Calculated properties

MgHg4SeTe4 in R3m; r²SCAN; mean atomic volume: 34.0 Å³ per atom
scandium gallium aluminum phosphide (ScGa4AlP6) in P3m1; r²SCAN; mean atomic volume: 21.2 Å³ per atom
calcium palladium rhodium phosphide (CaPdRhP2) in I-4m2; HSE06; mean atomic volume: 15.9 Å³ per atom
B2 InPd; PET-MAD-S 1.6 (machine-learned potential); mean atomic volume: 17.6 Å³ per atom
Au3Si in Pm-3m; r2SCAN+rVV10; mean atomic volume: 16.8 Å³ per atom
yttrium antimonide in P63/mmc; TM; mean atomic volume: 28.6 Å³ per atom [measured: YSb (Fm-3m): volume = 29.28 Å³/atom (diffraction)]
titanium nickel germanide (TiNiGe) in Pnma, -0.75% biaxial strain in the (001) plane; rev-vdW-DF2; mean atomic volume: 13.9 Å³ per atom
scandium indium yttrium nitride (Sc2In2YN5) in R-3m; PET-OMAD-S (machine-learned potential); mean atomic volume: 12.3 Å³ per atom
Cu2ZnGeSe2S2 in C2; HSE06; mean atomic volume: 20.4 Å³ per atom
chalcopyrite magnesium germanium phosphide, +2% biaxial strain in the (100) plane; PBEsol; mean atomic volume: 22.3 Å³ per atom
V4Cu2CN in P-3m1; r²SCAN; mean atomic volume: 11.2 Å³ per atom
GaIn3P2As2 in Amm2; PBEsol; mean atomic volume: 25.4 Å³ per atom
barium nickel sulfide (Ba2Ni3S5) in Cmmm; HSE06; mean atomic volume: 23.8 Å³ per atom
Ga2PN in P4/mmm; OFR2; mean atomic volume: 13.3 Å³ per atom
Ga-Au-Bi compound GaAuBi2 in R3m, at 3 GPa; r2SCAN+D4; mean atomic volume: 29.9 Å³ per atom
scandium carbide (Sc3C2) in R-3m; r²SCAN; mean atomic volume: 16.8 Å³ per atom